Computed values

Sb<sub>2</sub>CrO<sub>2</sub>Se<sub>3</sub> [I4/mmm] by DFT (PBEsol) -> net magnetization 0.35 μB per atom
Ti3HfCu2 [P4/mmm] by hybrid DFT (HSE06) -> net magnetization 0.28 μB per atom
cubic perovskite BaFeO<sub>3</sub> by DFT (PBEsol) -> net magnetization 0.70 μB per atom; vs experiment: saturation moment per atom 0.7 μB (cubic perovskite, powder, in a saturating field, magnetisation)
CaMnBr5Cl [P1] by rVV10 -> net magnetization 0.38 μB per atom
MnIrRhSn [Pmmm] by DFT (PBEsol) (remark: not the ground state) -> net magnetization 1.07 μB per atom
Ba<sub>2</sub>MnTeO<sub>6</sub> [Fm-3m], -0.75% biaxial strain in the (001) plane by PBE0 (remark: not the ground state) -> net magnetization 0.50 μB per atom
TiMnTe<sub>4</sub> [P-3m1], at 1 GPa by MS-B86bl -> net magnetization 0.51 μB per atom
Cr<sub>2</sub>SiMoC<sub>4</sub> [P3m1] by BLYP -> net magnetization 0.49 μB per atom
VTeSe [P2/m] by PBEsol+SOC -> net magnetization 0.27 μB per atom
D019 Fe<sub>3</sub>Ga, +1.6% biaxial strain in the (10-10) plane by PBEsol+SOC -> net magnetization 1.63 μB per atom
gupeiite (Fe<sub>3</sub>Si), -1.6% uniaxial strain along [001] by LDA (VWN) -> net magnetization 1.21 μB per atom; vs experiment: unstrained Fe3Si (Fm-3m): saturation moment per atom 1.2 μB (saturation magnetization)
HfVSi<sub>2</sub>O<sub>7</sub> [C2], at 4.5 GPa by HISS -> net magnetization 0.27 μB per atom